Simulation summary

Compound, Space group, Case, experiment, Method, Result
Zn2GaSe3Cl, "P1, #1", -, -, LDA, volume 22.8 Å³/atom
Cs2Al2O(PO4)2, P-1, -, "Cs2Al2O(PO4)2 (triclinic): density = 3.502 g/cm³ (single crystal, calculated from X-ray cell)", r2SCAN, density 3.48 g/cm³; energy above competing phases -41 meV/atom; cohesive energy 5.52 eV/atom
Cs3AcAsO3(AsO4), "P3m1, #156", -, -, HSE06, calculated least direct gap 5.26 eV
MgZnO2, R-3m, -, -, r2SCAN+rVV10, volume 9.4 Å³/atom
Na7B3N3Cl7, Pmm2, -, -, r2SCAN+rVV10, hole self-trapping energy 0.34 eV; depth of the self-trapped hole's level 2.04 eV
thiogallate-type CdAl2Se4, -, -, -, DD-RSH-CAM with spin-orbit coupling, calculated excess of the least direct gap over the band gap by DD-RSH-CAM 0.00 eV
BPSe2S2, "P-4, #81", -, -, r2SCAN+rVV10, density 3.56 g/cm³; cohesive energy 3.81 eV/atom
LiTh2Te3, "R-3m, #166", -, -, r2SCAN+rVV10, formation energy -1.27 eV/atom
Er2MgNi2, "P4/mbm, #127", (1 1 0) surface plane, -, RPBE, adsorption energy of N by RPBE -1.06 eV
perovskite CdSnO3, -, -, -, r2SCAN+rVV10, volume 12.0 Å³/atom
LaCuS2, "R-3m, #166", -, LaCuS2 (P21/c): volume = 20.86 Å³/atom (diffraction), r2SCAN+rVV10, volume 29.2 Å³/atom
NV⁻ defect in cubic SiC containing 3.6% carbon-13 and 0.5% silicon-29, -, -, -, "PBE (216 sites) and PyCCE", contact coupling a of ¹³C at C1 53.0 MHz; nuclear memories per centre 0.510; Ramsey time T2* 1.27 µs